Calculated properties

Mg4S2SeTe in Cmmm, no. 65 | PET-OMAD-S (machine-learned potential) | formation enthalpy: -1.19 eV atom⁻¹
post-perovskite CaIrO3 | SevenNet-0 (machine-learned potential) | formation enthalpy: -1.71 eV atom⁻¹
α-Sb2O3 | MACE-MPA-0+D3(BJ) (machine-learned potential) | formation enthalpy: -1.52 eV atom⁻¹ [experimental value: formation enthalpy = -721 kJ/mol, or -1.49 eV/atom (β, cubic)]
La3ScO6 in R-3 | SevenNet-0 (machine-learned potential) | formation enthalpy: -3.51 eV atom⁻¹
zinc indium sulfide ZnIn2S4 in I-4, no. 82 | SevenNet-l3i5 (machine-learned potential) | formation enthalpy: -0.64 eV atom⁻¹
lead zirconium tin oxide Pb2ZrSnO6 in P4/mmm, no. 123 | DFT (PBE) | formation enthalpy: -1.92 eV atom⁻¹
PtCu3 intermetallic in Pm-3m, no. 221 | LAK | formation enthalpy: -0.20 eV atom⁻¹ [experimental value: formation enthalpy = -43.19 kJ/mol (powder, direct synthesis calorimetry)]
Nb3Au in Pm-3n | DFT (PBE) (remark: doubtful: it includes the strain energy of another functional's geometry) | formation enthalpy: -0.11 eV atom⁻¹
MgSiSb2 in I-42d, no. 122 | PET-OMAD-S (machine-learned potential) | formation enthalpy: -0.02 eV atom⁻¹
SnPb2Se2Te in P3m1, no. 156 | PET-OMat-S (machine-learned potential) (remark: doubtful: it includes the strain energy of another functional's geometry) | formation enthalpy: -0.47 eV atom⁻¹
magnesium zinc oxide MgZn4O5 in R-3m, no. 166 | DFT-LDA (remark: doubtful: it includes the strain energy of another functional's geometry) | formation enthalpy: -1.79 eV atom⁻¹
HfCoIr2Si4 in Pm | DFT (PBEsol) | formation enthalpy: -0.63 eV atom⁻¹
chromium gold carbide Cr3Au3C in Fd-3m, no. 227 | DFT (PBE) | formation enthalpy: 0.77 eV atom⁻¹
SrGa2 intermetallic in P6/mmm, no. 191 | DFT-LDA | formation enthalpy: -0.60 eV atom⁻¹
rubidium lithium antimonide RbLi2Sb in Fm-3m, no. 225 | PBE+D4 | formation enthalpy: -0.38 eV atom⁻¹
PdAg5Sn2 intermetallic in Pmm2, no. 25 | LAK (remark: doubtful: it includes the strain energy of another functional's geometry) | formation enthalpy: 0.02 eV atom⁻¹
Pt2AuAg in Pmm2 | SevenNet-0 (machine-learned potential) | formation enthalpy: -0.01 eV atom⁻¹
cubic perovskite CsPbI3 | SCAN | formation enthalpy: -1.26 eV atom⁻¹ [experimental value: CsPbI3 (Pnma): formation enthalpy = -538.9 kJ/mol (solution calorimetry in DMSO)]
ruthenium palladium germanide RuPdGe2 in Pmn21, no. 31 | DFT (PBE) | formation enthalpy: -0.30 eV atom⁻¹
WNbSe2Te2 in P3m1, no. 156 | PBE+D3(BJ) | formation enthalpy: -0.45 eV atom⁻¹
Zn2SSe in R-3m, no. 166 | DFT (PBE) (remark: doubtful: it includes the strain energy of another functional's geometry) | formation enthalpy: -0.42 eV atom⁻¹
hafnium ruthenium palladium silicide HfRuPdSi2 in I-4m2, no. 119 | DFT (PBEsol) | formation enthalpy: -0.75 eV atom⁻¹
Ge3Sn in P3m1, no. 156 | DFT (PBE) | formation enthalpy: 0.06 eV atom⁻¹
SrCr3O7 in Pmmn | PBE+U | formation enthalpy: -2.15 eV atom⁻¹